{"formula": "BrH5Rb2Sn2", "sg": "P4/mmm", "xc": "PBE", "remark": "doubtful", "near-Fermi-level density of states (DOS, window half-width ≈ 0.2 eV) [states/eV per atom]": 0.061}
{"formula": "SnSi5", "sg": "P3m1", "xc": "r2SCAN", "remark": "doubtful: the gap is so narrow that the bands may be inverted", "hole effective mass (harmonic mean over directions) [mₑ]": 0.195}
{"formula": "PbTe", "case": "sheet", "xc": "GFN1-xTB (tight binding)", "mean 2D Young's modulus [N/m]": 67.07}
{"formula": "PdSi2Ti", "sg": "Pmc21", "case": "(001) biaxial strain, ε = -1.5%", "xc": "PBEsol", "near-Fermi-level density of states (DOS, window half-width ≈ 0.2 eV) [states/eV per atom]": 0.460, "energy relative to the unstrained structure [meV/atom]": 4.178, "average in-plane stress (tensile positive) [GPa]": -3.008}
{"formula": "Fe2O4Sc", "sg": "I41/a", "xc": "r2SCAN", "maximum local spin moment [μB]": 3.640}
{"formula": "ordered ZnZr0.5Ti0.5O3", "sg": "R-3", "case": "R-3 ordering, 100% unlike pairs", "xc": "PBE", "formation energy from the elements [eV/atom]": -2.45}
{"formula": "β-potassium carbonate", "case": "uniaxial [010] strain of +0.5%", "xc": "SevenNet-0 (machine-learned potential)", "volume [Å^3/atom]": 16.4, "lab value": "unstrained K2CO3 (P21/c): volume 15.71 Å³/atom (diffraction)"}
{"formula": "PbSi4C4Sn", "sg": "P3m1", "case": "+0.8% biaxial strain in the (0001) plane", "xc": "LDA", "volume [Å^3/atom]": 14.3}
{"formula": "BrF2Na", "sg": "R-3m", "case": "lattice parameters set to NaIF2 values", "xc": "GW (G₀W₀@PBE)", "computed energy band gap [eV]": 6.78}
{"formula": "RuAgCu", "sg": "P3m1", "xc": "PBEsol", "volume [Å^3/atom]": 13.8}
{"formula": "BNi6Si2", "sg": "P-62m", "case": "(0001) biaxial strain, ε = +0.5%", "xc": "PBE", "lattice parameter a [angstrom]": 6.165, "length of lattice vector c [angstrom]": 2.831, "density [g/cm^3]": 7.468, "average distance from each atom to its closest neighbor [angstrom]": 2.238, "shortest bond length from Ni to its first coordination sphere [angstrom]": 2.069, "longest Ni bond length in the first coordination shell [angstrom]": 2.831, "lab value": "unstrained BNi6Si2 (Fe2P type, P-62m): a = 6.105, c = 2.895 Å"}
{"formula": "HfO8SiZr2", "sg": "Pmm2", "xc": "PBEsol", "volume [Å^3/atom]": 10.5}
{"formula": "ordered In1.5Ga0.5O3", "sg": "R32", "case": "R32 ordering, 50% unlike pairs", "xc": "SevenNet-l3i5 (machine-learned potential)", "volume [Å^3/atom]": 12.5}
{"formula": "BiLi2NbO6", "sg": "P4/m", "xc": "PBEsol", "near-Fermi-level density of states (DOS, window half-width ≈ 0.2 eV) [states/eV per atom]": 0.034, "shear modulus (VRH average) [GPa]": 73.26, "polycrystalline Young's modulus (Hill) [GPa]": 185.7, "C11 [GPa]": 205.2, "C12 [GPa]": 115.9, "C13 [GPa]": 43.71}
{"formula": "Ge3Si5Sn4", "sg": "Cm", "xc": "SevenNet-l3i5 (machine-learned potential)", "shear modulus (VRH average) [GPa]": 21.23, "polycrystalline Young's modulus (Hill) [GPa]": 56.40, "Hill-averaged Poisson ratio": 0.328, "empirically estimated Vickers hardness [GPa]": 3.206, "longitudinal sound velocity v_l (polycrystalline) [km s⁻¹]": 4.438, "isotropic aggregate V_S [km s⁻¹]": 2.245}
{"formula": "Mg2N5P3Si4Zn2", "sg": "P1", "case": "uniaxial [100] strain of -1%", "xc": "PBE", "volume [Å^3/atom]": 13.8}
{"formula": "GaAs (gallium arsenide)", "sg": "F-43m", "case": "lattice parameters set to GaP values", "xc": "PBEsol", "average distance from each atom to its closest neighbor [angstrom]": 2.355, "As-site bond length averaged over the 4 nearest neighbours [angstrom]": 2.355}
{"formula": "Ba2MnMoO6", "sg": "Fm-3m", "case": "under biaxial strain of +4.5% in the (001) plane, other dimensions fixed", "xc": "PBEsol", "remark": "doubtful", "energy relative to the unstrained structure [meV/atom]": 21.68}
{"formula": "Co6PtMn", "sg": "P4/mmm", "xc": "SevenNet-0 (machine-learned potential)", "formation energy from the elements [eV/atom]": 0.00}
{"formula": "AgCu3I4", "sg": "P-43m", "xc": "PBEsol", "formation energy from the elements [eV/atom]": -0.29}
{"formula": "ordered W0.75Mo0.25O3", "sg": "I4mm", "case": "(001) biaxial strain, ε = +2.4%", "xc": "PBEsol", "average in-plane stress (tensile positive) [GPa]": 10.79}
{"formula": "AlMgY", "sg": "P-62m", "xc": "PBEsol", "computed energy band gap [eV]": 0.00}
{"formula": "Al2PSb", "sg": "R3m", "case": "Pm order with 50% unlike pairs", "xc": "PBEsol", "computed energy band gap [eV]": 0.36}
{"formula": "GeS6SrTe", "sg": "P-31c", "xc": "PET-OMAD-S (machine-learned potential)", "volume [Å^3/atom]": 24.4}